Simulation summary

1. Tl2VCS in P-6m2, spins ferromagnetic: DFT-PBE density of states within about 0.4 eV of the Fermi energy 0.482 states/eV per atom, spin polarisation of the electronic states near the Fermi level 46.14 %
2. BeGeSb$_{2}$ in R3m: DFT-PBEsol density of states within about 0.2 eV of the Fermi energy 0.114 states/eV per atom
3. BiNbLi$_{2}$O$_{6}$ in R$\bar{3}$: DFT (r2SCAN) computed smallest valence-to-conduction band gap at the same k-point 2.034 eV
4. Al$_{4}$NiAg$_{2}$Ir in Pmm2: DFT-PBE density of states within about 0.2 eV of the Fermi energy 0.320 states/eV per atom
5. Sc$_{2}$Ge$_{2}$Te$_{5}$ in P$\bar{3}$m1, under uniaxial strain of +1% in the [11$\bar{2}$0] direction, other dimensions fixed: rev-vdW-DF2 strain energy 0.622 meV atom⁻¹, axial stress under uniaxial loading (tensile positive) 0.750 GPa
6. SnSe, 2D form: DFT-PBE computed bandgap 0.99 eV
7. ReWO$_{6}$ in P4/mmm: PET-OMAD-S (machine-learned potential) (remark: without LO-TO splitting) maximum zone-center phonon frequency (no LO-TO splitting) 887 1/cm
8. Al2PSb in R-3m: DFT-PBE average volume per atom 19.9 Å³/atom
9. GaInO3 in P63/mmc: DFT (r2SCAN) average volume per atom 11.7 Å³/atom; vs measured: volume = 11.42 Å³/atom (diffraction)
10. SiP$_{2}$O$_{7}$ in P6$_{3}$/m: DFT-PBE (remark: without LO-TO splitting) maximum zone-center phonon frequency (no LO-TO splitting) 1232 1/cm; vs measured: SiP2O7 (cubic, Pa-3): highest zone-centre phonon = 1234 cm⁻¹ (polycrystal, Ag mode, Raman spectroscopy)
11. HfGeSi2O8 in C2/m: DFT (r2SCAN) harmonic average of the effective mass of holes over crystal directions 1.481 m_e
12. K$_{4}$ClBr$_{3}$ in Cmmm: DFT-PBE computed smallest valence-to-conduction band gap at the same k-point 4.045 eV
13. Al$_{6}$NbTi in P4/mmm: DFT-PBEsol density of states within about 0.2 eV of the Fermi energy 0.293 states/eV per atom, Voigt–Reuss–Hill shear modulus 102.8 GPa, Young's modulus (Voigt–Reuss–Hill average) 240.9 GPa, elastic tensor component C$_{11}$ 230.0 GPa, elastic tensor component C$_{12}$ 96.76 GPa, elastic tensor component C$_{13}$ 47.72 GPa
14. 2H-GaAgO$_{2}$: GW (G₀W₀@PBEsol) computed smallest valence-to-conduction band gap at the same k-point 2.849 eV; vs measured: GaAgO2 (β, cristobalite structure, Pna21): band gap = 2.18 eV
15. SiGe in Cm, +0.8% biaxial strain in the (001) plane: Tersoff (force field) strain energy 1.687 meV atom⁻¹, mean biaxial stress (tension positive) 1.567 GPa
16. ZnMgO$_{2}$ in Pm, +0.75% shear, axes [001] and [010]: DFT-PBEsol mean nearest-neighbor separation 1.970 Å, shortest Zn nearest-neighbour distance 1.969 Å, first-shell Zn bond distance (max.) 1.987 Å